According to rVV10, lead tin oxide (PbSnO2) (Cmc2_1, #36) has a cell parameter a of 4.851 Å, a unit-cell parameter b of 5.237 Å, a unit cell dimension c of 11.85 Å, a D_calc of 7.895 g cm⁻³ and an average nearest-neighbour interatomic distance of 2.194 Å.

According to PBEsol, nickel(II) oxide (R-3m, #166) (-2% [11-20] uniaxial strain) has a cell parameter a of 2.921 Å, a unit cell dimension c of 7.156 Å, a D_calc of 7.130 g cm⁻³, an average nearest-neighbour interatomic distance of 2.052 Å, a shortest center-to-vertex distance in the Ni coordination polyhedron of 2.052 Å and a longest Ni–X distance (X = first-shell neighbor) of 2.066 Å. Experiment gives unstrained NiO (NaCl type, rhombohedrally distorted, R-3m) a = 4.18 Å. Experiment gives unstrained NiO (trigonal, R-3m) a density of 6.79 g/cm³ (296 K, X-ray density).

According to PBEsol, W2RuFe3 (Ama2) has a cell parameter a of 7.728 Å, a unit-cell parameter b of 8.154 Å, a unit cell dimension c of 4.757 Å, a D_calc of 14.10 g cm⁻³, an average nearest-neighbour interatomic distance of 2.449 Å and a shortest center-to-vertex distance in the W coordination polyhedron of 2.715 Å.

At the r2SCAN level, SeSn2Te (P4/mmm, #123) (external pressure of 1.5 GPa) shows a cell parameter a of 4.347 Å, a unit cell dimension c of 6.148 Å, a D_calc of 6.345 g cm⁻³, an average nearest-neighbour interatomic distance of 3.074 Å and a mean Sn-site bond distance (CN = 6) of 3.074 Å.

At the rev-vdW-DF2 level, lead cadmium iodide (Pb2CdI6) (P3m1, #156) shows a cell parameter a of 4.450 Å, a unit cell dimension c of 21.19 Å, a D_calc of 5.886 g cm⁻³ and an average nearest-neighbour interatomic distance of 3.175 Å.

At the r2SCAN level, hafnium titanium molybdenum nitride (Hf2TiMoN4) (P4mm, #99) (external pressure of 9 GPa) shows a cell parameter a of 3.096 Å, a unit cell dimension c of 8.753 Å, a D_calc of 11.02 g cm⁻³, an average nearest-neighbour interatomic distance of 2.102 Å, a shortest center-to-vertex distance in the Hf coordination polyhedron of 2.103 Å and a longest Hf–X distance (X = first-shell neighbor) of 2.338 Å.

At the PBEsol level, copper chromium hafnium selenide (CuCrHfSe4) (P2/m, #10) (-2% [001] uniaxial strain) shows a cell parameter a of 6.275 Å, a unit-cell parameter b of 3.688 Å, a unit cell dimension c of 11.68 Å, a D_calc of 7.497 g cm⁻³, an average nearest-neighbour interatomic distance of 2.530 Å and a shortest center-to-vertex distance in the Cu coordination polyhedron of 2.471 Å.

At the PBE level, manganese iron germanide (MnFeGe2) (P2_1, #4) (+0.8% [100] uniaxial strain) shows a cell parameter a of 4.747 Å, a unit-cell parameter b of 4.704 Å, a unit cell dimension c of 4.705 Å, a D_calc of 8.094 g cm⁻³, an average nearest-neighbour interatomic distance of 2.391 Å and a shortest center-to-vertex distance in the Mn coordination polyhedron of 2.416 Å.

According to LDA, dimolybdenum carbide (Pbcn, #60) (biaxially strained by -1% in the (001) plane) has a cell parameter a of 4.642 Å, a unit-cell parameter b of 5.908 Å, a unit cell dimension c of 5.191 Å, a D_calc of 9.514 g cm⁻³, an average nearest-neighbour interatomic distance of 2.069 Å and a shortest center-to-vertex distance in the C coordination polyhedron of 2.069 Å. Experimentally, Mo2C (orthorhombic beta phase, Pbcn) has a = 4.733, b = 6.029, c = 5.205 Å (300 K, Pbcn setting, powder XRD, on the paper's own axes). Experimentally, unstrained Mo2C (β, orthorhombic, Pbcn) has a density of 9.18 g/cm³.

According to PBE, NiSi2 (Fm-3m) has a cell parameter a of 5.443 Å, a D_calc of 4.730 g cm⁻³, an average nearest-neighbour interatomic distance of 2.357 Å, a shortest center-to-vertex distance in the Ni coordination polyhedron of 2.357 Å and a longest Ni–X distance (X = first-shell neighbor) of 2.357 Å. As measured, it has a = 5.39 Å (fluorite) and a density of 4.8 g/cm³ (300 K).

According to PBEsol, CdPb3SeTe3 (Amm2, #38) has a cell parameter a of 4.511 Å, a unit-cell parameter b of 12.21 Å, a unit cell dimension c of 9.151 Å, a D_calc of 7.879 g cm⁻³, an average nearest-neighbour interatomic distance of 2.914 Å and a shortest center-to-vertex distance in the Te coordination polyhedron of 2.881 Å.

According to PBE+U, rubidium calcium cobalt fluoride (Rb2CaCoF6) (P4/mmm, #123) has a cell parameter a of 6.067 Å and a unit cell dimension c of 4.442 Å.